First-principles data

DFT-r2SCAN gives monoclinic Cu5Au7 (C2/m) a V/N of 15 Å3/atom.

r²SCAN+rVV10 predicts that K2UPuS4 (P2/m) has a V/N of 27 Å3/atom.

r²SCAN+U gives rhombohedral Na2LiNpBr6 (R3) a V/N of 30 Å3/atom.

DFT-r2SCAN gives tetragonal LaMg9Ag2 (I41/amd) a V/N of 23 Å3/atom.

r²SCAN+rVV10 predicts that rhombohedral Pt2Te3 (R-3c) has a V/N of 25 Å3/atom. Experimentally, Pt2Te3 (R-3m) has a volume of 23.54 Å³/atom (diffraction).

DFT-r2SCAN gives tetragonal Sr2Pd4Ga3Ge (P-4m2) a V/N of 20 Å3/atom.

DFT-r2SCAN predicts that monoclinic AcON (C2/m) has a V/N of 17 Å3/atom.

DFT-r2SCAN gives hexagonal Fe2Ga (P-62m) a V/N of 13 Å3/atom.

DFT-r2SCAN predicts that hexagonal Sm2OSeF2 (P63/m) has a V/N of 17 Å3/atom.

DFT-r2SCAN predicts that orthorhombic Ca2Pd3Ge2 (Pmma) has a V/N of 20 Å3/atom.

DFT-r2SCAN gives NbBO4 (I-4) a V/N of 18 Å3/atom. When NbBO4 (I41/amd) is measured, the volume is 8.81 Å³/atom (diffraction).

DFT-r2SCAN predicts that tetragonal Pt6GaGe (I-42m) has a V/N of 15 Å3/atom.